Calculated properties

## monoclinic LiAgF₄(001) surface (P2₁/c), thickness t = 12.1 Å
r2SCAN results
electron affinity: 7.99 eV

## orthorhombic GeS (Pnma), two-dimensional structure, 2-layer
r2SCAN results
electron affinity: 3.42 eV
expt.: GeS (Pnma): electron affinity 4.11 eV (photoemission ionisation energy minus band gap)

## TiO2 (P6222), (11-20) surface, 9.5 Å film
r2SCAN results
electron affinity: 4.16 eV
expt.: TiO2 (phase not stated): electron affinity 3.9 eV

## 2H-WSSe (P6₃mc), two-dimensional structure, 2-layer
PBE+D3(BJ) results
remark: doubtful
electron affinity: 4.62 eV

## monoclinic GeSiO₄(001) surface (P2₁/c), thickness t = 7.1 Å
r2SCAN results
electron affinity: 3.91 eV

## rhombohedral Li₂NbBiO₆(112̄0) surface (R3̄), thickness t = 7.8 Å
HSE06@PBE results
electron affinity: 5.76 eV

## Si-I(110) surface, slab thickness 9.6 Å, H-passivated
PBE results
electron affinity: 3.64 eV

## monoclinic Si₂GeN₄(010) surface (P2₁/m), thickness t = 7.5 Å
MS2 results
electron affinity: 4.84 eV

## tetragonal LiOH (P4/nmm), two-dimensional structure, 5-layer
r2SCAN+D3(BJ) results
electron affinity: 0.59 eV

## rhombohedral NaNCO(112̄0) surface (R3m), thickness t = 8.6 Å
r2SCAN results
electron affinity: 1.26 eV

## monoclinic AlBNP(010) surface (Cm), thickness t = 6.1 Å
LDA results
electron affinity: 3.86 eV

## tetragonal Ga₃As₂Bi(100) surface (I4̄m2), thickness t = 8.5 Å
r2SCAN results
electron affinity: 4.02 eV

## Ga5PAs4 (R3m), (11-20) surface, 6.0 Å film
r2SCAN results
electron affinity: 4.72 eV

## Ge3SSeTe (Cm), (010) surface, 8.0 Å film
PBEsol results
electron affinity: 4.26 eV

## trigonal Ga₂SeS (P3̄m1), two-dimensional structure, 2-layer
HSE06@PBE results
electron affinity: 3.69 eV

## tetragonal Sr₂MgWO₆(100) surface (I4/m), thickness t = 5.6 Å
LDA results
electron affinity: 2.25 eV

## monoclinic Al₆P₃As₂Sb(100) surface (C2), thickness t = 18.0 Å
PBE results
electron affinity: 4.46 eV

## wurtzite MgTe(101̄0) surface (P6₃mc), thickness t = 12.0 Å
r2SCAN+D3(BJ) results
electron affinity: 3.10 eV

## rhombohedral Bi₂Te₃ (R3̄m), two-dimensional structure, 1 layer thick
rev-vdW-DF2 results
electron affinity: 4.50 eV
expt.: Bi2Te3 (R-3m): electron affinity 5.2 eV

## trigonal InGa₂PAs₂(112̄0) surface (P3m1), thickness t = 4.1 Å
r2SCAN results
electron affinity: 3.55 eV

## monoclinic HfZrO₄(010) surface (P2₁/m), thickness t = 7.1 Å
HSE06@PBE results
electron affinity: 1.62 eV

## rhombohedral Mg₄TeSe₃(112̄0) surface (R3m), thickness t = 6.5 Å
SCAN results
electron affinity: 3.11 eV

## monoclinic AuGaO₃(010) surface (Cc), thickness t = 6.3 Å
PBEsol results
electron affinity: 5.00 eV

## monoclinic In₄AlSb₅(010) surface (Cm), thickness t = 6.9 Å
vdW-DF-C09 results
electron affinity: 4.37 eV